Computed values

rSCAN gives a 2D slab of WMoSeS2Te (+1.6% uniaxial strain along the shortest lattice vector, other dimensions fixed) (remark: doubtful) an ionization potential of 6.11 eV.
PBEsol gives AuAg3In2 [P-6m2] an electronic DOS in a window of about ±0.2 eV centered on the Fermi energy of 0.230 states/eV per atom.
revPBE gives PtCoO2 [R-3m] (remark: doubtful) an electronic DOS in a window of about ±0.2 eV centered on the Fermi energy of 0.182 states/eV per atom.
LDA predicts that AgInAsCl [P3m1] (biaxial ε∥ = +1%, (0001) plane) has an E(ε) − E(0) of 1.437 meV atom⁻¹ and an average in-plane stress (tensile positive) of 0.860 GPa.
PBEsol+D3(BJ) gives Ga6AlSb2As5 [Cm] an E_f of -0.21 eV/atom.
PBE+D3(BJ) predicts that InB7N8 [P-6m2] has a V/N of 10.8 Å³/atom.
Buckingham (force field) gives rutile TiO2 [P42/mnm] (+1.5% biaxial strain in the (001) plane) an E(ε) − E(0) of 6.232 meV atom⁻¹ and an average in-plane stress (tensile positive) of 6.433 GPa.
As measured, unstrained GeS (Pnma) has a volume of 20.48 Å³/atom (diffraction). PBE predicts that germanium monosulfide [R3m] (+1% uniaxial strain parallel to [0001]) has a V/N of 21.2 Å³/atom.
r2SCAN gives In5P3As2 [I-4m2] a shear modulus (VRH average) of 32.00 GPa, a modulus of elasticity (Hill average) of 82.25 GPa, a second-order elastic constant C11 of 113.7 GPa, a second-order elastic constant C12 of 27.88 GPa and a second-order elastic constant C13 of 49.91 GPa.
PBEsol predicts that scandium aluminate [C2/m] (biaxial ε∥ = +0.8%, (001) plane) has an E(ε) − E(0) of 1.323 meV atom⁻¹ and an average in-plane stress (tensile positive) of 2.680 GPa.
PBE gives a sheet of SnSSe an ionization potential of 6.30 eV.
PBE predicts that calcium chromate [I41/amd] (biaxial ε∥ = -0.75%, (001) plane) has a conduction-band effective mass of 1.39 m0.
WC predicts that ZrTiSiN [R3m] has an electronic DOS in a window of about ±0.2 eV centered on the Fermi energy of 0.541 states/eV per atom and an average Fermi velocity of 4.680 10⁵ m/s.
PET-OMat-S (machine-learned potential) predicts that Ta4WCN4 [P3m1] has a V/N of 10.9 Å³/atom.
r2SCAN gives FeGe2V2O8 [P21/c] a largest local magnetic moment (spin contribution) of 3.690 μ_B.
LDA predicts that VTa2NbC4 [Pmm2] (remark: doubtful: the average over energy may be far from the value at the Fermi level itself, and can even change the other way) has an electronic DOS in a window of about ±0.2 eV centered on the Fermi energy of 0.398 states/eV per atom.
MS2 predicts that HgMgSe2 [P3m1] (ordered P3m1 structure with 38% unlike-atom pairs) (remark: doubtful: it includes the strain energy of another functional's geometry) has an E − E(P63mc ordering) of -2.739 meV atom⁻¹.
BLYP predicts that Ti3SnO8 [Immm] has a V/N of 11.5 Å³/atom.
PBEsol gives Fe5CoS6 [P-3m1] (using the Fe5CoSe6 cell parameters) a magnetic moment of 1.39 Bohr magnetons per atom.
optB88-vdW predicts that silver chromite [C2/m] (biaxial ε∥ = -3%, (100) plane) has a magnetic moment of 0.00 Bohr magnetons per atom.
PBEsol predicts that ZnCdGa4Se8 [C2] has a V/N of 24.4 Å³/atom.
PBE predicts that Ga2AlAs3 [Imm2] has a theoretical direct band gap of 0.675 eV.
WC gives Ga3BSb4 [R3m] an E_f of 0.11 eV/atom.
PBE predicts that Lu2AsPO8 [I-4m2] has a harmonic mean of the directional hole effective masses of 3.730 m0.
MACE-MPA-0 (machine-learned potential) predicts that InAlO3 [R32] has a V/N of 10.8 Å³/atom.
PBEsol gives Hf3Ag [Pm-3m] (remark: doubtful) an average Fermi velocity of 2.424 10⁵ m/s.
SevenNet-0 (machine-learned potential) predicts that Fe4PtNi5 [P2/m] (-3% biaxial strain in the (100) plane) has an E(ε) − E(0) of 20.67 meV atom⁻¹ and an average in-plane stress (tensile positive) of -9.471 GPa.
LDA predicts that BaSrZr2O6 [Imm2] (at a pressure of 16 GPa) has a conduction-band effective mass of 0.61 m0.
Experimentally, unstrained AlN (adamantine, P63mc) has a band gap of 6.2 eV (300 K). GW (G0W0@LDA) predicts that w-aluminum nitride (-1% uniaxial strain parallel to [0001]) has a theoretical direct band gap of 5.689 eV.
PET-OMAD-S (machine-learned potential) gives delafossite CuInO2 [R-3m] (+0.75% biaxial strain in the (11-20) plane) a lowest zone-center optical phonon frequency (negative if imaginary) of 117.3 cm⁻¹.
PET-OMat-S (machine-learned potential) gives WO3 [Pm-3m] (-0.5% biaxial strain in the (001) plane) an E(ε) − E(0) of 1.417 meV atom⁻¹ and an average in-plane stress (tensile positive) of -3.196 GPa.
PBE+D3(BJ) gives tungsten triselenide [P4/mbm] (biaxial ε∥ = +0.75%, (001) plane) an ε⊥ (normal to the (001) plane) of -0.318 %.